Simulation summary

At the r2SCAN+rVV10 level, a 2D sheet of Mn2AsPO6 (remark: not the ground state) shows an electron affinity of 3.00 eV.
According to r²SCAN, LiAg2Al in P4/mmm (+1.5% biaxial strain in the (001) plane) has a lowest optical phonon at the zone centre (negative if imaginary) of 86.96 cm⁻¹.
At the PET-OMAD-S (machine-learned potential) level, InSc2BN4 in P3m1 shows a lowest optical phonon at the zone centre (negative if imaginary) of -311.6 cm⁻¹.
According to PBEsol, Al2NP in P3m1 (remark: without LO-TO splitting) has a highest zone-center phonon frequency of 641 cm-1.
At the PBE level, Pb2FeMoLa2 in P-4m2 shows a density of states within about 0.2 eV of the Fermi level of 1.361 states/eV per atom, a spin polarisation near the Fermi level of -23.37 % and a largest spin moment on one atom of 2.334 μB.
According to LDA, W6C5 in C2/m has a volume of 10.7 Å³/atom.
According to PET-OMat-S (machine-learned potential), NiAs-type nickel(II) selenide (7.5 GPa) has a volume of 14.5 Å³/atom. In experiments on NiSe (P63/mmc) at ambient pressure, the volume is 15.51 Å³/atom (diffraction).
According to r²SCAN, ZrTaNb2N4 in Pmm2 (-3% biaxial strain in the (001) plane, other dimensions held) has a density of states within about 0.2 eV of the Fermi level of 0.306 states/eV per atom, an energy relative to the unstrained cell of 51.48 meV/atom and a mean in-plane stress, positive in tension of -26.50 GPa.
At the PBE level, Ge2Au2Te5 in P-3m1 (P-3m1 atomic arrangement with 0% mixed pairs) (remark: doubtful: it includes the strain energy of another functional's geometry) shows a formation energy of -0.02 eV/atom.
According to r2SCAN+D3(BJ), Se (selenium) in P3_121 (under biaxial strain of -1.5% in the (0001) plane) (remark: doubtful: it relaxed to a cell whose proportions differ from the given one's by over 8%) has an energy relative to the unstrained cell of 1.062 meV/atom and a mean in-plane stress, positive in tension of -0.326 GPa.
At the LDA+U level, TiHfSr2O6 in Amm2 (remark: doubtful) shows a mean electron effective mass of 1.79 m_e.
According to r²SCAN, Nd3Tl in Pm-3m has a formation energy of -0.35 eV/atom.
At the PET-OMat-S (machine-learned potential) level, Fe2ThH2 in P6/mmm shows a volume of 11.6 Å³/atom.
At the PBE+D3(BJ) level, β-germanium(IV) nitride shows a mean electron effective mass of 0.24 m_e.
At the PBEsol level, Ru2NbTi in P4/mmm shows a lattice constant a of 4.375 Å, a lattice constant c of 3.097 Å, a density of 9.608 g/cm³, a mean distance to the nearest neighbour of 2.680 Å, a shortest distance from Ti to its first shell of neighbours of 2.680 Å and a longest distance from Ti to its first shell of neighbours of 2.680 Å.
According to PBE0@PBE, SiC (silicon carbide) in P3m1 (under biaxial strain of +0.75% in the (0001) plane) has a calculated smallest direct gap of 4.551 eV. In experiments on unstrained SiC (cubic, F-43m), the smallest direct gap is 6.0 eV (300 K).
At the LDA level, Be4I5Br3 in P1 (-1.5% biaxial strain in the (001) plane, other dimensions held) shows a mean electron effective mass of 0.45 m_e.
According to PBEsol, SnIn3Au2Pd2 in Amm2 (+1.2% [001] uniaxial strain) (remark: doubtful) has an energy relative to the unstrained cell of 0.723 meV/atom.
At the PBE level, Bi2Mg in P6/mmm (cell parameters taken from AgBi2) shows an elastic constant C11 of 64.86 GPa, an elastic constant C12 of 73.08 GPa, an elastic constant C13 of 21.78 GPa, an elastic constant C33 of 142.4 GPa and an elastic constant C44 of 0.61 GPa.
According to PBE0, LiCdF3 in Pm-3m has a calculated band gap of 5.05 eV.
At the GW (G0W0@PBE) level, SnHfSe4 in P-3m1 shows a calculated smallest direct gap of 1.508 eV.
At the r²SCAN level, AuTe2I in Pmma (under biaxial strain of +2.4% in the (001) plane) shows a longest distance from I to its first shell of neighbours of 4.192 Å and a strain normal to the (001) plane of -2.167 %.
At the PBEsol level, SnCuInAg in Pm (-2% [001] uniaxial strain) shows a volume of 19.4 Å³/atom.
At the mBJ level, MnSiN2 (manganese silicon nitride) in Pna2_1 shows a mean electron effective mass of 2.78 m_e.